First-principles data

We ran HSE06+D3(BJ) on a sheet of TaMoSe4 (Cm) (2 layers) (remark: doubtful: this k-mesh is coarse for a metal) and found that its CBM depth below vacuum is 5.4 eV. We ran DFT (r2SCAN) on the (0001) surface plane of FeCo2Ni2 (#166) (10.1 Å film) and found that its magnetization M is 1.6 μB per atom. We ran r²SCAN+rVV10 on the (0 1 0) surface plane of Mn5FeCo6 (#65) (11.9 Å film) and found that its mean density of states in a window of roughly ±0.2 eV centred on E_F is 0.715 states/eV per atom, its spin polarization around the Fermi energy is 38.26 % and its maximum spin magnetic moment on a single atom is 3.659 μB. We ran PET-OMat-S (machine-learned potential) on chalcopyrite CuInSe2 (I-42d) and found that its atomic volume is 25 A^3/atom. Experimentally, it has a volume of 24.26 Å³/atom (diffraction). When the (1 0 1) surface plane of Ca4SnP (#123) (8.2 Å film) is calculated with HISS+SOC, the theoretical energy band gap is 0.0 eV. When Ca3NbVO8 (#8) is calculated with SCAN (remark: doubtful: it includes the strain energy of another functional's geometry), the enthalpy of formation is -3.1 eV atom⁻¹. When the (1 1 0) surface plane of Cs2LuAgF6 (#225) (6.4 Å film) is calculated with DFT (r2SCAN), the E_surf is 0.3 J/m². We ran DFT (PBEsol) on the (1 1 0) surface plane of V5RhPt4 (#123) (7.6 Å film) and found that its E_surf is 3.0 J/m². We ran BEEF-vdW on Zr2VN2 (C2/m) and found that its theoretical energy band gap is 0.0 eV. When Sc2FePt (#123) is calculated with r²SCAN+rVV10, the enthalpy of formation is -0.6 eV atom⁻¹. We ran MN15 on Fe substituting for Cu in GeCu2O4 (C2/c) (1 in 8) and found that its theoretical HOMO-LUMO gap is 3.131 eV, its M_tot per cell is 3 μB and its maximum spin magnetic moment on a single atom is 3.685 μB. When a Li_Mg center (site 1 of 5) in Mg5Zn3O8 (#156) (1 in 15) is calculated with DFT (r2SCAN), the length of lattice vector a is 3.465 Å, the cell parameter along the c axis is 17.02 Å, the mean dopant-site bond length (CN = 5) is 2.118 Å and the lattice volume change on a per-atom basis is -0.321 %. When an Ir_Ga center (site 2 of 2) in gamma-GaSe (1 in 14) is calculated with TASK, the M_tot per cell is 2 μB and the maximum spin magnetic moment on a single atom is 1.093 μB. We ran DFT (PBEsol) on a neutral Co-on-Pt antisite (site 1 of 5) in VCoPt14 (P4/mmm) (32-atom cell) and found that its mean density of states in a window of roughly ±0.4 eV centred on E_F is 1.240 states/eV per atom, its spin polarization around the Fermi energy is -15.51 %, its M_tot per cell is 9.949 μB and its maximum spin magnetic moment on a single atom is 2.092 μB. When Sr2AgGa (#38) is calculated with hybrid DFT (HSE06), the mean density of states in a window of roughly ±0.2 eV centred on E_F is 0.666 states/eV per atom and the mean magnitude of the group velocity on the Fermi surface is 4.892 10⁵ m/s. We ran DFT (r2SCAN) on Nb substituting for Ti in TiTaCr4 (F-43m) (1 in 4) and found that its mean density of states in a window of roughly ±0.4 eV centred on E_F is 0.733 states/eV per atom. When the (10-11) surface of Rh2Pd3 (R-3m) (9.4 Å film) is calculated with DFT (r2SCAN), the E_surf is 2.0 J/m². When S substituting for As in Cs2In2As2O (C2/m) (1 in 8) is calculated with DFT (r2SCAN), the length of lattice vector a is 13.08 Å, the length of lattice vector b is 4.476 Å, the cell parameter along the c axis is 8.458 Å, the mean dopant-site bond length (CN = 3) is 2.695 Å and the lattice volume change on a per-atom basis is 0.148 %. We ran MS-B86bl on LiCu3TiTe4 (#215) and found that its median ħω of optical transitions is 3.463 eV. When TaW2MoN4 (#187) is calculated with DFT (PBEsol), the elastic constant C33 is 801.2 GPa, the elastic constant C44 is 251.2 GPa, the Poisson's ratio ν_H in the Hill approximation is 0.249, the longitudinal wave speed c_L in a polycrystal is 6.986 km/s, the S-wave velocity of the polycrystalline material is 4.038 km/s and the Debye characteristic temperature from elastic data is 617.8 K. When a Si_Sn center in ilmenite-type CaSnO3 (1 in 8) is calculated with DFT (r2SCAN), the length of lattice vector a is 5.433 Å, the cell parameter along the c axis is 15.28 Å, the mean dopant-site bond length (CN = 6) is 1.845 Å and the lattice volume change on a per-atom basis is -2.635 %. When an O_N center in In5AlNP5 (#1) (1 in 4) is calculated with hybrid DFT (HSE06), the theoretical largest energy gap near the Fermi level is 0.215 eV and the theoretical HOMO-LUMO gap is 0.000 eV. We ran r²SCANh on a Nb_V center in InVO4-V (1 in 4) and found that its theoretical largest energy gap near the Fermi level is 3.063 eV and its theoretical HOMO-LUMO gap is 3.063 eV. We ran DFT (r2SCAN) on the (1 0 0) surface plane of Ba5Sr4 (#139) (21.5 Å film) and found that its work function Φ is 2.3 eV.